Computed values

[HSE06] Tl2PdBr6 [Fm-3m, cubic]: computed Eg^dir = 1.17 eV
[r²SCAN+rVV10] ZnMnS2 [P3m1, trigonal]: computed Eg^dir = 2.47 eV
[HSEsol] MgInPTe [Pmn21]: computed Eg^dir = 1.96 eV, ρ = 4.32 g/cm^3, energy relative to competing phases = 49 meV/atom
[HSE06] LaBiFe2O6 [R3, rhombohedral]: computed Eg^dir = 3.39 eV; vs lab value: LaBiFe2O6 (orthorhombic perovskite, Pnma): band gap 2.17 eV (ceramic, UV-Vis-NIR diffuse reflectance)
[r²SCAN+U] Fe2MoO4 [I4_1/a, tetragonal]: computed Eg^dir = 1.96 eV
[r²SCAN+U] FeO [I4/mmm]: computed Eg^dir = 2.14 eV
[HSE06] Tl2PbCr2O8 [R-3m]: computed Eg^dir = 3.23 eV
[r2SCAN] Cu2FeSnS4 [I-42m, tetragonal]: computed Eg^dir = 0.66 eV; vs lab value: optical gap 1.33 eV (powder, solvothermal spheres 0.4-0.6 um, approximate value)
[r²SCANh] Sr2LaNbO6 [R3, rhombohedral]: computed Eg^dir = 5.20 eV, ρ = 5.42 g/cm^3, energy relative to competing phases = 25 meV/atom
[HSE06] RbSnAsSe3 [Cm, monoclinic]: computed Eg^dir = 1.91 eV
[HSE06] Cs2SrCaBr6 [C2/m, monoclinic]: computed Eg^dir = 5.77 eV
[HSE06] Sc2Ti2O5Se2 [I4/mmm, tetragonal]: computed Eg^dir = 1.29 eV
[PBE] scheelite-type KTcO4: computed Eg^dir = 3.43 eV
[r2SCAN] BaSrCu5O8 [Pmmm, orthorhombic]: computed Eg^dir = 0.66 eV
[HSE06] CsAlTeS [Immm, orthorhombic]: computed Eg^dir = 3.29 eV
[HSE06] Cs3Sc2Br9 [P-3m1, trigonal]: computed Eg^dir = 4.23 eV
[r2SCAN] SrHgO2 [R-3m, rhombohedral]: computed Eg^dir = 3.30 eV
[HSE06] Ba2MgF6 [Fm-3m, cubic]: computed Eg^dir = 8.69 eV, ρ = 5.07 g/cm^3, energy relative to competing phases = 89 meV/atom
[HSE06] RbCdGeAs2 [P-1, triclinic]: computed Eg^dir = 1.44 eV
[r²SCAN+rVV10] In7Si8O16Se7 [P-6, hexagonal]: computed Eg^dir = 2.20 eV
[HSE06] Rb3ZnP2H [Cm]: computed Eg^dir = 2.10 eV
[HSE06] SnCl2 [P6_3/m, hexagonal]: computed Eg^dir = 3.65 eV; vs lab value: SnCl2 (Pnma): band gap 3.9 eV
[HSE06] Yb2AlTaO6 [P2_1/c, monoclinic]: computed Eg^dir = 2.12 eV, computed Eg^SOC = 1.49 eV, ρ = 9.58 g/cm^3, energy relative to competing phases = 51 meV/atom
[HSE06] Ge2Si7Cl [R-3m, rhombohedral]: computed Eg^dir = 1.66 eV